Calculated properties

Mg2Pd3Sb in P-3m1 by r2SCAN+D3(BJ) → cell volume per atom 16 Å³/atom
NbMo5CN5 in Pm by r2SCAN meta-GGA → cell volume per atom 10 Å³/atom
SrTe2 in I4/mcm by HSE06 hybrid DFT → cell volume per atom 35 Å³/atom
ordered Ba0.5Sr0.5Se0.75Te0.25 in Pmmm by DFT (PBEsol) → cell volume per atom 34 Å³/atom
ordered Y2Co2In0.5Ga0.5 in C2 by DFT (PBEsol) → cell volume per atom 18 Å³/atom
Zn2Y3InGe2N8 in C2 by r2SCAN meta-GGA → cell volume per atom 14 Å³/atom
PdAl2 in Fm-3m by MEAM (force field) → cell volume per atom 16 Å³/atom
SrPd2P4 in I4/mmm by r2SCAN meta-GGA → cell volume per atom 19 Å³/atom
Ti3Ir2PdZnIn2 in Amm2 by MS-PBEl → cell volume per atom 16 Å³/atom
Bi3As2Se2 in P-1 by r2SCAN meta-GGA → cell volume per atom 29 Å³/atom
ordered CuIn0.5Al0.5Te2 in I-42m by DFT-LDA → cell volume per atom 27 Å³/atom
Cu3VSTe3 in R3m by DFT (PBEsol) → cell volume per atom 23 Å³/atom
SrCo2N2 in I4/mcm by r2SCAN meta-GGA → cell volume per atom 15 Å³/atom
Hf4Te3SH4Br4 in R3m by HSE06+D3 → cell volume per atom 20 Å³/atom
MgPb2S3 in Immm by DFT (PBEsol) → cell volume per atom 23 Å³/atom
ordered Hf1.5Zr1.5GaO in Cm by SOGGA → cell volume per atom 16 Å³/atom
Co2B in I4/mcm by DFT (PBEsol) → cell volume per atom 8 Å³/atom; vs experiment: volume 8.85 Å³/atom (diffraction)
Zr2FeSi2 in C2/m by r2SCAN meta-GGA → cell volume per atom 16 Å³/atom
URuSn in P-62m by DFT (PBEsol) → cell volume per atom 20 Å³/atom
Ti2Co3Ir in R-3m by DFT (PBEsol) → cell volume per atom 13 Å³/atom
Nb6FePd in Pm-3 by DFT (PBEsol) → cell volume per atom 16 Å³/atom
Sc2AlN3 in I4/mmm by HSE06 hybrid DFT → cell volume per atom 10 Å³/atom
D022 VNi3 by SevenNet-l3i5 (machine-learned potential) → cell volume per atom 11 Å³/atom; vs experiment: volume 11.14 Å³/atom (diffraction)
TaFeB in P-62m by PET-OMat-S (machine-learned potential) → cell volume per atom 11 Å³/atom
Y5Sc3As7P in R3m by r2SCAN meta-GGA → cell volume per atom 23 Å³/atom
ordered Sn0.25Ge0.75 in P2/m by DFT (PBEsol) → cell volume per atom 26 Å³/atom
TaWReS6 in Cm by vdW-DF2 → cell volume per atom 20 Å³/atom
MgZn5Se4Te2 in P31m by DFT (PBEsol) → cell volume per atom 25 Å³/atom
Hf2Ni2AlAs in I-42d by r2SCAN meta-GGA → cell volume per atom 17 Å³/atom
NbMo5W in Pm by PET-MAD-S 1.6 (machine-learned potential) → cell volume per atom 16 Å³/atom
Mg2TaN3 in C2/c by SevenNet-0 (machine-learned potential) → cell volume per atom 13 Å³/atom
Cu3AgZn2Si2S8 in P1 by r2SCAN meta-GGA → cell volume per atom 19 Å³/atom